DFT results

Mn2CoO6 [C2/m], sheet, 1 layer by r2SCAN (remark: not the ground state) -> ionization energy 8.5 eV
monoclinic CeCoC2 [Cc], (010) surface, 13.0 Å thick film by r2SCAN+rVV10 (remark: doubtful: it includes the strain energy of another functional's geometry) -> surface energy 1.7 J/m2
SnSe [P21/m], sheet, 1 layer by rVV10 (remark: doubtful: the cells may differ in a second way, such as a distortion that only some of them made, so their differences needn't come from the stated change) -> mean electron mass 0.11 m_e
orthorhombic TaCoRu [Imma] by r2SCAN -> density of states within about 0.4 eV of the Fermi level 1.241 states/eV per atom
tetragonal U2N2Te [I4/mmm] by PBEsol -> lattice constant a 3.829 Å, lattice constant c 12.37 Å; vs experiment: a = 3.967, c = 12.58 Å (diffraction)
monoclinic Ba2ScP2 [C2/c], neutral P vacancy (V_P), 30-site supercell by HSE06 -> density of states within about 0.4 eV of the Fermi level 0.596 states/eV per atom
trigonal RbLi2AcBi2 [P-3m1], (11-20) surface, 7.3 Å thick film by HSE03 -> calculated band gap 0.8 eV
Ta5NbW3Ru3 [Pm], neutral Ru vacancy (site 1 of 3), 24-atom cell, from the pure elements by PET-MAD-S 1.6 (machine-learned potential) -> defect formation energy 3.0 eV
inverse Heusler Fe2CoGe by WC -> density of states within about 0.4 eV of the Fermi level 0.646 states/eV per atom, spin polarisation near the Fermi level -3.31 %, largest spin moment on one atom 2.536 μB
orthorhombic Pd8InSn2 [Immm] by r2SCAN -> energy of formation -0.5 eV/atom
hexagonal BaCdOS [P6_3mc], (11-20) surface, 8.3 Å thick film by PBEsol -> ionization energy 4.6 eV
MoAl5 [P6322], In substituting for Al (site 2 of 3), 1 in 30 by PBEsol -> density of states within about 0.4 eV of the Fermi level 0.201 states/eV per atom
orthorhombic Gd3Pd3CdSn2 [Amm2] by HSE06 -> density of states within about 0.4 eV of the Fermi level 0.456 states/eV per atom, spin polarisation near the Fermi level -4.25 %, largest spin moment on one atom 7.187 μB
orthorhombic Cu2MnGeS4 [Pmn2_1], neutral Ge-on-Mn antisite defect (Ge_Mn), supercell size: 32 atoms, reference: pure elements by r2SCAN+rVV10 -> defect formation energy 2.6 eV
monoclinic RbO8 [C2/m], (100) surface, 14.0 Å thick film by TM -> density of states within about 0.2 eV of the Fermi level 0.395 states/eV per atom
Sn3GeO5 [P21], neutral O vacancy (site 2 of 5), 36-atom cell by HSE06 -> calculated widest gap near the Fermi level 2.116 eV, calculated gap between filled and empty levels 2.116 eV
orthorhombic ordered InP0.25As0.75 [Pmn2_1] by PET-MAD-S 1.6 (machine-learned potential) -> shear modulus (Hill average) 25.38 GPa, Young's modulus (Hill average) 66.40 GPa, Poisson's ratio (Hill average) 0.308, Vickers hardness (empirical estimate) 3.832 GPa, longitudinal speed of sound in a polycrystal 4.133 km/s, transverse speed of sound in a polycrystal 2.177 km/s
IrCuAl2 [Fm-3m], Zn substituting for Al, 1 in 16 by SG4 -> density of states within about 0.4 eV of the Fermi level 0.369 states/eV per atom
trigonal MgLaNi2P2 [P-3m1] by PBEsol (remark: without LO-TO splitting) -> top optical phonon 326 cm-1
tetragonal AuCuAg2 [P4/mmm] by AM05 -> density of states within about 0.4 eV of the Fermi level 0.281 states/eV per atom
Ru4FeIr4 [I4/mmm], (110) surface, 11.3 Å film by r2SCAN -> work function 5.1 eV
tetragonal PtNi8 [I4/mmm], (101) surface, 12.8 Å thick film by PBEsol -> surface energy 2.5 J/m2
rhombohedral ordered Mg1.5Zn1.5La [R3m], neutral La-on-Mg antisite defect (La_Mg) (next to 4 La, 4 Mg and 6 Zn), supercell size: 32 atoms, reference: pure elements by TM (remark: doubtful: it includes the strain energy of another functional's geometry) -> defect formation energy 1.0 eV
monoclinic Sc5S2 [C2/c] by HISS -> density of states within about 0.4 eV of the Fermi level 0.581 states/eV per atom